Computed values

- triclinic Cs2In2(Te4O10)(TeO3)2 (P-1, triclinic): r²SCAN+rVV10, corrected for spin-orbit coupling ΔEf -1.43 eV atom⁻¹
- CdCl2-type cobalt chloride (R-3m, rhombohedral): DFT (LDA) length of lattice vector a 3.354 Å, c lattice constant 16.713 Å; vs measured: a = 3.553, c = 17.39 Å (CdCl2 type)
- spherocobaltite (cobalt carbonate): vdW-DF2 isotropic modulus of rigidity 47.8 GPa, orientation-averaged Young's modulus 125 GPa, effective isotropic Poisson ratio 0.311, C11 211 GPa, C12 102 GPa, C13 67.5 GPa
- B1 calcium telluride: SCAN length of lattice vector a 6.377 Å; vs measured: a = 6.358 Å (cubic)
- HgF2 (Fm-3m): revPBE length of lattice vector a 5.715 Å; vs measured: a = 5.55 Å (fluorite type (C1))
- monoclinic Sb2O5 (antimony pentoxide) (C2/c, monoclinic): RPBE ΔEf -1.01 eV atom⁻¹; vs measured: formation enthalpy -971.9 kJ/mol (298 K)
- defect chalcopyrite mercury thiogallate: DFT (PBE) length of lattice vector a 5.645 Å, c lattice constant 10.410 Å; vs measured: a = 5.507, c = 10.23 Å (tetragonal)
- rutile zinc fluoride (P42/mnm, tetragonal): PBE+D3 (remark: the highest polar mode's) long-wavelength transverse optical (TO) phonon frequency 364 cm-1
- cubic Laves phase lanthanum dialuminide (Fd-3m, cubic): rVV10 ΔEf -0.48 eV atom⁻¹; vs measured: formation enthalpy -36 kcal/mol (298 K)
- C16 Zr2Ni (I4/mcm): BLYP longitudinal acoustic velocity (vL) 4.29 km/s, S-wave velocity VS 1.36 km/s, Debye temperature (ΘD) 167 K; vs measured: longitudinal speed of sound 4.3 km/s (tetragonal CuAl2-type, 300 K, ultrasonic sound velocity), transverse speed of sound 1.801 km/s (tetragonal CuAl2-type, 300 K, ultrasonic sound velocity), Debye temperature 240 K (polycrystal, calorimetric, relaxation calorimetry)
- T′-phase neodymium cuprate: optB86b-vdW (remark: 4f moments left out) site-resolved spin magnetic moment of Cu 0.05 μ_B; vs measured: ordered moment 0.46 μB (for Cu, 80 K, neutron powder diffraction)
- ZnB12O14(OH)10 (P21/c): B3LYP ΔEf -2.09 eV atom⁻¹
- matlockite-type BaClF (P4/nmm): SCAN computed minimum direct band gap 5.94 eV
- rhodochrosite (MnCO3) (R-3c): revTPSS, Reuss's bound, as under hydrostatic pressure B0 96 GPa; vs measured: bulk modulus 107 GPa
- NbBr5 (P-1): RPBE (remark: it relaxed far from the starting structure) length of lattice vector a 7.996 Å, lattice parameter b 9.012 Å, c lattice constant 11.107 Å, unit-cell parameter α 112.64 deg, beta 83.37 deg, γ 120.69 deg
- orthorhombic YTe3 (yttrium tritelluride) (Cmcm, orthorhombic): HSEsol ΔEf -1.09 eV atom⁻¹
- triclinic Ba2B10O17 (P-1, triclinic), at the r²SCAN equilibrium geometry: CAM-B3LYP computed minimum direct band gap 10.89 eV
- samarium aluminate perovskite: vdW-DF3-opt2 C33 384 GPa, C44 142 GPa, C66 143 GPa
- Y2C electride (R-3m): DFT (PBEsol) volume per atom 22.3 Å³ per atom; vs measured: volume 22.71 Å³/atom (diffraction)
- titanite-type CaSi2O5 (C2/c): r²SCANh computed minimum direct band gap 7.07 eV
- ZnAl2O4 spinel (Fd-3m): rVV10 (remark: without LO-TO splitting) top zone-centre optical mode 740 cm-1; vs measured: highest zone-centre phonon 758 cm⁻¹ (single crystal, Raman)
- eitelite Na2Mg(CO3)2: r²SCAN+rVV10 energy of cohesion 5.40 eV atom⁻¹
- orthorhombic RuGa2 (Fddd, orthorhombic): DFT (PBEsol) computed band gap Eg 0.14 eV; vs measured: optical gap 0.85 eV (300 K, direct)
- ZB indium phosphide, at the r2SCAN+rVV10 geometry: r²SCANh computed band gap Eg 1.55 eV; vs measured: band gap 1.35 eV (cubic (-43m))
- monoclinic Ba2B6O9(OH)4 (P21, monoclinic): DFT (r2SCAN) volume per atom 10.0 Å³ per atom; vs measured: volume 9.86 Å³/atom (296 K, diffraction)
- CdSb-type zinc monoantimonide, at the r²SCAN equilibrium geometry: QSGW with the vertex computed minimum direct band gap 0.93 eV
- D022 NbAl3 (I4/mmm): PBE0 ΔEf -0.56 eV atom⁻¹
- vysotskite (palladium sulfide): revPBE ΔEf -0.31 eV atom⁻¹; vs measured: formation enthalpy -18 kcal/mol, or -0.39 eV/atom (298 K)
- monoclinic KYbSiS4 (P21, monoclinic): B3LYP computed minimum direct band gap 1.80 eV
- rock-salt thulium monotelluride, 4f electrons not frozen in the core: r²SCANh volume per atom 31.7 Å³ per atom; vs measured: volume 27.67 Å³/atom (diffraction)
- gamma titanium aluminide: vdW-DF2 length of lattice vector a 2.846 Å, c lattice constant 4.117 Å; vs measured: TiAl (tetragonal P4/mmm): a = 2.826, c = 4.074 Å (phase in multiphase Dy-doped Ti-Al alloy, XRD Rietveld refinement)
- rock-salt iron(II) oxide: rVV10 volume per atom 9.9 Å³ per atom; vs measured: volume 10.12 Å³/atom (298 K, diffraction)